First-principles data

compound & space group & case & method & remark & result & lab value \\
\hline
AcBiO$_2$Se & I4mm & - & r2SCAN meta-GGA & - & magnetic moment per atom 0.00 μB/atom & - \\
potassium platinum germanide KPtGe & Pnma & - & r2SCAN meta-GGA & - & magnetic moment per atom 0.00 μB/atom & - \\
lanthanum rhodium nitride La$_2$RhN$_3$ & Immm & - & DFT (PBE) & - & ΔH$_f$ -0.91 eV per atom & - \\
Hg$_2$Cd(TeO$_3$)$_2$ & R3 & - & r2SCAN meta-GGA & - & magnetic moment per atom 0.00 μB/atom & - \\
sodium titanium sulfide Na$_2$TiS$_3$ & C2/m & - & r2SCAN+rVV10 & - & magnetic moment per atom 0.00 μB/atom & - \\
TaO$_2$I & Cmcm & - & r2SCAN, of the electrons alone, at long wavelengths & - & real part of the refractive index 2.424; optical anisotropy Δn 0.281 & - \\
thulium aluminum germanide Tm$_2$AlGe$_2$ & P4/mbm & - & r2SCAN meta-GGA & 4f moments left out & magnetic moment per atom 0.00 μB/atom & - \\
Na$_3$Br$_3$(ClO$_2$)$_2$ & C2/m & - & r2SCAN, on the structure from r2SCAN, of the electrons alone, at long wavelengths & - & r2SCAN refractive index 1.734; optical birefringence from the r2SCAN functional 0.390 & - \\
CdSb$_2$Br$_2$ & R-3m & - & rev-vdW-DF2 & - & density 5.33 g/cc; energy above the convex hull of competing phases 48 meV/atom & - \\
lithium thallium antimonide LiTlSb$_2$ & Pmmm & - & r2SCAN+rVV10 & - & ΔH$_f$ -0.21 eV per atom & - \\
gallium zirconium chloride Ga$_2$ZrCl$_6$ & Fm-3m & - & HSE06 hybrid DFT & - & theoretical minimum direct band gap 4.61 eV & - \\
lithium vanadium nitride LiVN$_2$ & I-42d & - & r2SCAN+rVV10 & - & magnetic moment per atom 0.00 μB/atom & - \\
cesium lead tantalum oxide CsPb$_2$Ta$_3$O$_{10}$ & Amm2 & gap: HSE06, wavelength: 589, thickness: 500 & r2SCAN meta-GGA & - & theoretical Kane energy parameter of the lowest vertical band-to-band transition 0.01 eV & - \\
NaAu & Cmcm & - & r2SCAN meta-GGA & - & cell volume per atom 23.0 Å³/atom & - \\
Nb$_2$O$_2$Br$_3$Cl & P1 & - & r2SCAN+D4 & - & theoretical band gap 1.11 eV & - \\
β-Li$_2$TiO$_3$ & - & - & r2SCAN+rVV10 & - & cell volume per atom 8.7 Å³/atom & volume = 8.86 Å³/atom (diffraction) \\
InZrS$_3$Cl & P2$_1$/m & - & r2SCAN meta-GGA & - & cell volume per atom 25.1 Å³/atom & - \\
ZrOsP & P-62m & - & a learned potential, harmonic, on a structure that the potential relaxed and DFT didn't & - & lowest zone-center optical phonon frequency (MLIP, imaginary shown as negative) 37 cm-1; ω$_{max}$(Γ) (MLIP, no LO-TO splitting) 379 cm-1; lowest phonon frequency at cell-doubling wavevectors from a machine-learning potential (negative if imaginary) -13 cm-1; largest imaginary phonon frequency from a machine-learning potential (given as negative, 0 if none) -15 cm-1; upper limit of the phonon spectrum predicted by an ML potential 392 cm-1 & - \\
sodium silver lead oxide Na$_3$AgPb$_2$O$_6$ & C2/m & temperature: 300 & Boltzmann equation in PET-MAD, on a structure that the potential relaxed and DFT didn't & - & proportion of lattice thermal conductivity due to interband phonon tunnelling at 300 K (Boltzmann transport, machine-learned interatomic potential) 21 %; τ$_{4ph}$⁻¹/τ$_{tot}$⁻¹ for heat-carrying phonons at T = 300 K (machine-learned potential, Boltzmann equation) 17 %; mean free path above which phonons carry half of the heat at 300 K (Boltzmann transport, machine-learned potential) 10.0 nm & - \\
ordered Mg$_{0.5}$Hg$_{0.5}$O & P6$_3$/mmc & - & an optimally tuned hybrid (PBE-based) & - & tuned short-range Hartree–Fock exchange fraction 25.9 %; spread of the Wannier function used for tuning 0.93 Å² & - \\
Ga$_4$P$_4$Se$_3$S$_{13}$ & P1 & - & r2SCAN meta-GGA & - & clamped-ion permittivity ε$_∞$ computed with the r2SCAN functional 4.94 & - \\
lead mercury molybdenum sulfide PbHgMo$_2$S$_4$ & P-3m1 & - & r2SCAN meta-GGA & - & density 6.72 g/cc; energy above the convex hull of competing phases 72 meV/atom; atomization energy per atom 3.96 eV per atom; DOS at E$_F$ 0.15 per eV per atom & - \\
SrSiN$_2$ & P2$_1$/c & - & r2SCAN meta-GGA & - & electronic contribution to the dielectric constant 4.43; wavenumber of the softest optical phonon 91 cm-1; frequency of the highest optical mode at the Γ point (LO–TO splitting included) 1087 cm-1; 1/ε$_∞$ − 1/ε_0 0.157 & - \\
BiSbI$_4$Cl$_2$ & C2/m & - & HSE06 hybrid DFT & - & theoretical band gap 1.99 eV & - \\